Computed values

PET-OMAD-S (machine-learned potential) run on Al1 Bi2 O6 Ti1 (space group P4/mmm) finished: mean atomic volume = 11 Å³/atom
optB88-vdW run on B2 TiPt (space group Pm-3m) finished: mean atomic volume = 16 Å³/atom; vs measured: volume = 16.26 Å³/atom (diffraction)
GFN1-xTB (tight binding) run on C1 N4 V5 (space group R-3m), +2% biaxial strain in the (11-20) plane finished: mean atomic volume = 9 Å³/atom
PET-MAD-S 1.6 (machine-learned potential) run on Pb2CdSeTe2 (space group I4mm), +2% biaxial strain in the (001) plane finished: mean atomic volume = 32 Å³/atom
PBE+D3(BJ) run on Al1 Au1 O1 Se1 (space group R3m) finished: mean atomic volume = 17 Å³/atom
PBEsol run on NaLaHf2O6 (space group Fm-3m) finished: mean atomic volume = 13 Å³/atom
PBEsol run on θ-Al2Cu finished: mean atomic volume = 14 Å³/atom; vs measured: volume = 14.96 Å³/atom (diffraction)
PBE run on potassium niobate (KNbO3) (space group P4mm), +2.4% uniaxial strain along [100] finished: mean atomic volume = 14 Å³/atom; vs measured: unstrained KNbO3 (P4mm): volume = 12.98 Å³/atom (diffraction)